Simulation summary

compound  symmetry  functional  volume per atom [A^3/atom]  experiment
Mo4 O48 P7 Sb1 Zr8  P1  HSE06 hybrid DFT  16.1  -
Sn4 Ti7  P63/mmc  r2SCAN meta-GGA  19.1  -
BaCu8P4  I4/m  r2SCAN meta-GGA  15.2  volume = 15.49 Å³/atom (diffraction)
Hf1 Li2 N2  P-3m1  r2SCAN meta-GGA  9.9  -
Li2 Si1 Te4 Zn1  I-42m  r2SCAN+rVV10  28.4  -
Ge3 Rh1 V12  Pmmm  r2SCAN meta-GGA  13.3  -
Al2 Ca1 Si2  P-3m1  r2SCAN meta-GGA  21.1  volume = 21.11 Å³/atom (diffraction)
Ba1 In2 Pd3  P6/mmm  r2SCAN meta-GGA  22.0  -